Calculated properties

| Formula | Space group | System | experiment | Theory | Remark | Calculated band gap [eV] |
|---|---|---|---|---|---|---|
| TiMnSi2 | P2_1 | -1% strain applied along the [001] axis | - | GGA-PBEsol | - | 0.00 |
| B2 ZrCu | - | (001)-plane biaxial strain: -0.75% | - | GGA-PBE | - | 0.00 |
| orthorhombic BaF2 | Pnma | - | BaF2 (cubic fluorite, Fm-3m): band gap 11.0 eV | GGA-PBE | - | 7.18 |
| brannerite-type ZnV2O6 | - | under 6 GPa pressure | ZnV2O6 (C2/m) at ambient pressure: band gap 2.09 eV (powder, diffuse reflectance) | r2SCAN+rVV10 | - | 2.29 |
| SnGe2SiO8 | P3 | - | - | LAK | - | 3.59 |
| α-Ge3N4 | - | (0001)-plane biaxial strain: +1% | - | DFT-LDA | - | 2.24 |
| BiSbSe2Te | - | sheet | - | PW91 | - | 0.89 |
| FeRhPdAl | Pmmm | - | - | GGA-PBE | not the ground state | 0.00 |
| YScIn2N4 | R-3m | -1.5% strain applied along the [11-20] axis | - | AM05 | - | 1.74 |
| Hg5S4Se | Immm | - | - | SCAN | - | 0.00 |
| SnOS | P2_13 | ε = +3% along [110], all other strain components zero | - | DFT-LDA | doubtful: the gap is so narrow that the bands may be crossed or inverted | 0.08 |
| Au3Cu5O4 | C2 | - | - | GGA-PBEsol | - | 0.25 |
| ZrCl4 | P2/c | -3% strain applied along the [100] axis | - | optB88-vdW | - | 3.37 |
| Al2PBi | R-3m | on the lattice of Al2PSb | - | revPBE+D3(BJ) | - | 0.00 |
| GeSi5N8 | Pm | (001)-plane biaxial strain: -1% | - | GGA-PBEsol | - | 4.11 |
| Ga2PAs | Cm | - | GaP0.5As0.5 (alloy, F-43m): band gap 2.05 eV | HSE06@PBE | - | 1.90 |
| GaB3N2P2 | P-6m2 | - | - | rev-vdW-DF2 | - | 0.70 |
| W2SeS3 | - | sheet | - | DFT-LDA | - | 1.86 |
| ReSTe | F-43m | - | - | HSE | - | 0.57 |
| BeO | P42/mnm | +2% biaxial strain in the (001) plane, other dimensions held | unstrained BeO (P63mc): band gap 10.6 eV | PBEsol+D3 | - | 6.75 |
| MoWO6 | P4mm | ε = +3% along [100], all other strain components zero | - | HSE06@PBE | - | 1.76 |
| InAlS3 | R3c | - | - | PBE0@PBE | - | 3.33 |
| NbW | I41/amd | -1% biaxial strain in the (110) plane | - | GGA-PBE | - | 0.00 |
| stishovite (SiO2) | P4_2/mnm | - | optical gap 8.75 eV (single crystal, 290 K, optical absorption threshold) | DFT-LDA | - | 5.58 |